At the a hybrid's calculation of manganese's light (HSE06 ΔSCF on r2SCAN+U's structure, scaled to measurement) level, α-CaAlF5 (space group #15) shows an energy of Mn²⁺'s emission of 2.44 eV.